Computed values

## CdSe (cadmium selenide) (space group R3m, no. 160)
DFT-HSE06 results
atomic volume: 29.0 Å³/atom
experimental value: CdSe (P63mc): volume 28.05 Å³/atom (diffraction)

## ZrS (zirconium sulfide) (space group P4/nmm, no. 129)
GFN1-xTB (tight binding) results
atomic volume: 20.0 Å³/atom
experimental value: volume 19.88 Å³/atom (diffraction)

## SiGe (space group C2/m, no. 12), pressure: 2 GPa
DFT-HSE06 results
atomic volume: 20.9 Å³/atom

## intermetallic W8NbMo (space group P-1, no. 2)
DFT-HSE06 results
atomic volume: 15.9 Å³/atom

## Zn4OTe2S (space group P-42m, no. 111)
DFT-r2SCAN results
atomic volume: 21.3 Å³/atom

## CuAgZnSiSTe3 (space group P1, no. 1), (001) biaxial strain, ε = +0.8%
DFT-r2SCAN results
atomic volume: 25.9 Å³/atom

## SrGeN2 (space group I-42d, no. 122)
DFT-HSE06 results
atomic volume: 14.3 Å³/atom

## IrSnTe4 (iridium tin telluride) (space group P-1, no. 2)
DFT-r2SCAN results
atomic volume: 28.6 Å³/atom

## LuCuO2 (space group R-3m), -1% biaxial strain in the (10-10) plane
r²SCAN+D3(BJ)-ATM results
atomic volume: 14.2 Å³/atom

## RhCu5 (space group P4/mmm)
DFT-r2SCAN results
atomic volume: 11.9 Å³/atom

## CsZnTlF4 (space group I4mm), +1% uniaxial strain along [001]
SevenNet-0 (machine-learned potential) results
atomic volume: 19.5 Å³/atom

## Ag2SiSe3 (space group Imm2)
DFT-PBEsol results
atomic volume: 24.0 Å³/atom

## AgCNTe (space group Cm)
PET-MAD-S 1.6 (machine-learned potential) results
atomic volume: 29.5 Å³/atom

## GeSi2 (space group I-4m2, no. 119), (001) biaxial strain, ε = -2%
DFT (LDA) results
atomic volume: 20.2 Å³/atom

## Na2LaScSeS3 (space group Pm, no. 6), (010) biaxial strain, ε = +1%
DFT-r2SCAN results
atomic volume: 24.0 Å³/atom

## NaLiSrSiO4 (space group I-4), -1% biaxial strain in the (001) plane
DFT-PBEsol results
atomic volume: 11.8 Å³/atom

## KNa2BiO4 (potassium sodium bismuth oxide) (space group I-42m, no. 121)
LAK results
atomic volume: 16.8 Å³/atom

## MgPbS2 (magnesium lead sulfide) (space group C2/m, no. 12)
DFT-r2SCAN results
atomic volume: 22.1 Å³/atom

## 1T-HfS2 (space group P-3m1), +1.5% uniaxial strain along [11-20]
PET-OMat-S+D3(BJ) (machine-learned potential) results
atomic volume: 21.7 Å³/atom

## yavapaiite-type BaGeP2O8
vdW-DF-cx results
atomic volume: 12.7 Å³/atom
experimental value: volume 12.95 Å³/atom (293 K, diffraction)

## intermetallic MnFeGa2 (space group Fm-3m, no. 225)
DFT-r2SCAN results
atomic volume: 13.5 Å³/atom

## monoclinic Ga2S3, pressure: 2 GPa
DFT-r2SCAN results
atomic volume: 20.9 Å³/atom
experimental value: Ga2S3 (Cc) at ambient pressure: volume 21.34 Å³/atom (294 K, diffraction)

## Pb4SiGe5 (space group Cm, no. 8)
DFT-HSE06 results
atomic volume: 29.0 Å³/atom

## Ag4TiGeS6 (space group P1)
PET-OMAD-S (machine-learned potential) results
atomic volume: 21.4 Å³/atom

## Rb2TaSBr5 (space group I4mm, no. 107)
OFR2 results
atomic volume: 31.0 Å³/atom

## CaMnSi2O6 (space group R-3, no. 148)
DFT-PBEsol results
atomic volume: 12.4 Å³/atom
experimental value: CaMnSi2O6 (C2/c): volume 11.65 Å³/atom (diffraction)

## BaRh6Si4 (barium rhodium silicide) (space group P-6m2, no. 187)
DFT-PBEsol results
atomic volume: 14.8 Å³/atom

## CsLiMnTe2 (cesium lithium manganese telluride) (space group I-4m2, no. 119), (001) biaxial strain, ε = +1.6%
DFT-r2SCAN results
remark: not the ground state
atomic volume: 33.7 Å³/atom

## LaThN2I (space group P21/m, no. 11), pressure: 2 GPa
DFT-HSE06 results
atomic volume: 25.0 Å³/atom

## Bi2Ti4O11 (space group C2/m), +2% biaxial strain in the (001) plane
PET-OMat-S (machine-learned potential) results
atomic volume: 12.9 Å³/atom
experimental value: unstrained Bi2Ti4O11 (C2/m): volume 12.24 Å³/atom (diffraction)

## Ag2PbSeTe2 (space group Cmc21, no. 36)
PET-MAD-S 1.6 (machine-learned potential) results
atomic volume: 32.6 Å³/atom

## Li4NiZn3 (space group P4/mmm)
BEEF-vdW results
atomic volume: 14.2 Å³/atom